formula; space group; system; theory; calculated E_gap [eV]; lab value
monoclinic In2Li2SiS6; No. 9; -; HSE06; 3.30; band gap 3.61 eV (powder)
orthorhombic CrOCl; No. 59; -; vdW-DF3-opt2; 1.19; band gap 3.2 eV
InAs; -; using the r2SCAN-rVV10 relaxed structure; LAK; 0.59; band gap 0.36 eV
hexagonal ReK2H9; No. 189; r2SCAN-optimized structure; HSE06; 6.43; -